Calculated properties

Task: estimate the r²SCAN with HSE06 band edges result for antisite Zr on the Si sublattice in monoclinic ZrSi2O6 in C2/c, No. 15.
Answer: (2-/-) defect level above the top of the valence band 6.70 eV and (2-/-) defect level below the bottom of the conduction band 0.09 eV

Q: What does r²SCAN with HSE06 band edges give for antisite Nb on the In sublattice in monoclinic InNbO4 in C2/m, No. 12 (growth conditions giving the lowest defect formation energy)?
A: The formation energy with the Fermi level at midgap is -1.69 eV.

Q: What does r²SCAN with HSE06 band edges give for antisite Ca on the W sublattice in tetragonal CaWO4 in I41/a, No. 88 (growth conditions giving the lowest defect formation energy) (remark: further charges may be stable)?
A: The E_form at the VBM (q = +2) is 2.35 eV, the E_form at the VBM (q = +1) is 3.46 eV, the E_form at the VBM (q = 0) is 5.18 eV, the E_form at the VBM (q = -1) is 7.24 eV, the E_form at the VBM (q = -2) is 9.79 eV and the E_form at the VBM (q = -3) is 12.57 eV.

Q: What does r²SCAN with spin–orbit coupling give for monoclinic AgMnO4 in P21/c, No. 14 (remark: The undoped crystal's own electrons and holes change the coefficient by 10 μV/K or more up to 10¹⁸ per cm³ at 600 K and up to 10²⁰ at 900 K, and the second set's often at heavier doping and lower temperature too. Those values hang on the gap, and on giving electrons and holes the same relaxation time. r2SCAN usually makes a gap too narrow. HSE06 gives these bands a gap of 1.41 eV)?
A: The σ/τ in the direction of maximum conductivity at zero doping and T = 300 K is 8.2e-06 ×10¹⁸ per Ω m s, the undoped σ/τ along the second-best conducting axis at room temperature is 3.6e-06 ×10¹⁸ per Ω m s and the relaxation-time-normalized conductivity at room temperature (undoped, third-highest principal value) is 1e-06 ×10¹⁸ per Ω m s.

Q: What does r²SCAN with spin–orbit coupling give for MnPt2 in I41/amd?
A: The orbital magnetic moment of manganese with spins along c is 0.026 μB and the local orbital moment on Mn for spin quantisation along the a axis is 0.029 μB.

Q: What does G0W0 from r²SCAN give for kesterite Cu2ZnGeS4 in I-4, No. 82 (at the r²SCAN equilibrium geometry)?
A: The calculated smallest direct gap is 1.86 eV.
Experimentally, it has a band gap of 2.25 eV (single crystal, spectroscopic ellipsometry at room temperature).

Q: What does DFT-r2SCAN give for monoclinic CaLa3Ir in P21, No. 4?
A: The η of the EFG at Ca is 0.10, the EFG tensor eigenvalue V_zz for Ir is 25.4 ×10²¹ V/m² and the η of the EFG at Ir is 0.73.

Task: estimate the r²SCAN+rVV10 result for Au2BiTe in R-3m.
Answer: EFG tensor eigenvalue V_zz for Au 1.83 ×10²¹ V/m², η of the EFG at Au 0.00, magnitude of C_Q(Au) 24.3 MHz and highest NQR transition frequency for Au 12.1 MHz

Task: estimate the r²SCAN with spin–orbit coupling result for antiperovskite Mn3SnN in Pm-3m, No. 221.
Answer: magnetic anisotropy energy density -1.00 MJ/m³

Q: What does r²SCAN+rVV10 give for La6IrI10 in P-1?
A: The volume per atom is 41.6 Å3/atom.

Task: estimate the r²SCAN+U+rVV10 result for triclinic In2CrSnBr6 in P-1, No. 2.
Answer: width of the fully spin-polarized energy window below the VBM 0.32 eV and opposite-spin CBM relative to the overall CBM 1.00 eV

Q: What does r²SCAN with spin–orbit coupling give for tetragonal MoCr2Pd9 in P4/mmm, No. 123?
A: The magnetic anisotropy energy density is -0.094 MJ/m³ and the E_MCA is -0.052 meV per magnetic atom.

Task: estimate the r²SCAN with spin–orbit coupling result for TaFeCo in Imma.
Answer: orbital magnetic moment of tantalum with spins along c -0.014 μB

Q: What does r²SCAN with spin–orbit coupling give for Fe2Ir in Cmcm?
A: The m_orb(Ir) for M ∥ b is 0.117 μB and the orbital magnetic moment of iridium with spins along c is 0.122 μB.

Q: What does DFT-r2SCAN give for monoclinic La2IrSn3 in Cm, No. 8?
A: The EFG tensor eigenvalue V_zz for Ir is -11.1 ×10²¹ V/m², the η of the EFG at Ir is 0.97, the magnitude of C_Q(Ir) is 218 MHz and the highest NQR transition frequency for Ir is 125 MHz.

Q: What does r²SCAN with spin–orbit coupling give for tetragonal BaCaLa2Co in P4/mmm, No. 123?
A: The magnetic anisotropy energy density is -0.12 MJ/m³ and the E_MCA is -0.14 meV per magnetic atom.

Q: What does r²SCAN+rVV10 give for Sr6ZnBi2 in P-62m?
A: The EFG tensor eigenvalue V_zz for Bi is 5.05 ×10²¹ V/m², the η of the EFG at Bi is 0.00, the magnitude of C_Q(Bi) is 51.6 MHz and the highest NQR transition frequency for Bi is 8.59 MHz.

Q: What does DFT-r2SCAN give for a neutral vacant Zr site in tetragonal MgZrN2 in I41/amd, No. 141 (Zr-rich) (remark: ends as Mg on Zr's site beside a vacancy of Mg)?
A: The ΔE_f is 10.25 eV.

Task: estimate the PBE0 result for rhombohedral GeTe.
Answer: elastic stiffness coefficient c33 33.3 GPa, elastic stiffness coefficient c44 31.2 GPa and elastic stiffness coefficient c66 36.3 GPa

Q: What does DFT-r2SCAN give for tetragonal Zr2Pt2In in P42/mnm, No. 136?
A: The EFG tensor eigenvalue V_zz for Pt is -11.8 ×10²¹ V/m² and the η of the EFG at Pt is 0.89.

Task: estimate the r²SCAN with spin–orbit coupling result for tetragonal MnNi5S in P4/mmm, No. 123.
Answer: magnetic anisotropy energy density -0.48 MJ/m³ and E_MCA -0.12 meV per magnetic atom

Q: What does r²SCAN+rVV10 with HSE06 band edges give for Pnnm FeSe2(101) on P63/mmc InGaO3(11-20)?
A: The VBO (film − the substrate) is 1.54 eV and the CBO (film − the substrate) is -0.19 eV.

Q: What does r²SCAN with spin–orbit coupling give for hole carriers in hexagonal BaCuP in P63/mmc, No. 194 (remark: The undoped crystal's own electrons and holes change the coefficient by 10 μV/K or more up to 10²⁰ per cm³ at 300 K, up to 10²¹ at 600 K and up to 10²¹ at 900 K, and the second set's often at heavier doping and lower temperature too. Those values, of which some even have their sign reversed, hang on the overlap, and on giving electrons and holes the same relaxation time. r2SCAN can close a real gap. HSE06 gives these bands no gap)?
A: The Seebeck coefficient α for a doping density of 1e+18/cm³ at 900 K is 2 μV K⁻¹.

Q: What does r²SCAN+rVV10 give for the 193Ir nuclear gamma resonance (NGR) spectrum of monoclinic Nb2IrSe6 in C2/m, No. 12?
A: The nuclear quadrupole splitting of Ir is 1.35 mm/s, the EFG tensor eigenvalue V_zz for Ir is 8.32 ×10²¹ V/m² and the η of the EFG at Ir is 0.57.

Task: estimate the DFT-r2SCAN result for orthorhombic W2RhIr in Pmmm, No. 47.
Answer: EFG tensor eigenvalue V_zz for Ir -6.65 ×10²¹ V/m² and η of the EFG at Ir 0.39

Task: estimate the r²SCAN+rVV10 result for tetragonal LaY2Sb2 in P4/mbm, No. 127.
Answer: mean Bader basin volume V_Bader of La 30.6 Å3, mean Bader basin volume V_Bader of Y 18.9 Å3 and mean Bader basin volume V_Bader of Sb 39.0 Å3

Task: estimate the DFT-r2SCAN result for Zr2MnAu in P4/mmm.
Answer: magnon band width 575 meV, spin-wave stiffness 991 meV Å² and micromagnetic exchange stiffness 9.8 pJ/m

Q: What does PBE0 give for rhombohedral BiSbTeSe2 in R3m, No. 160?
A: The calculated energy gap is 1.50 eV.
In the lab, BiSbTeSe2 (tetradymite solid solution, R-3m) shows a band gap of 0.3 eV (77 K, scanning tunneling spectroscopy).

Task: estimate the r²SCAN with HSE06 band edges result for a K-on-Ba substitution in trigonal Ba5Pt2O9 in P321, No. 150 (defect at 2d (1/3, 2/3, 0.25), optimal synthesis conditions for its formation) (remark: further charges may be stable).
Answer: E_form at the VBM (q = 0) -0.01 eV and E_form at the VBM (q = -1) 0.85 eV

Q: What does DFT-r2SCAN give for tetragonal Pt2AgGa2 in P4/mbm, No. 127?
A: The EFG tensor eigenvalue V_zz for Pt is -11.6 ×10²¹ V/m² and the η of the EFG at Pt is 0.44.

Task: estimate the DFT-r2SCAN result for tetragonal Na4IrO4 in I4/m, No. 87.
Answer: EFG tensor eigenvalue V_zz for Ir 54.1 ×10²¹ V/m² and η of the EFG at Ir 0.00

Task: estimate the r²SCAN with spin–orbit coupling result for Ti4Mn3Ga in Pmmm.
Answer: magnetic anisotropy energy density 0.062 MJ/m³, E_MCA 0.015 meV per magnetic atom, anisotropy field 0.67 T, magnetic hardness parameter κ 1.19 and upper bound on (BH)_max 11 kJ/m³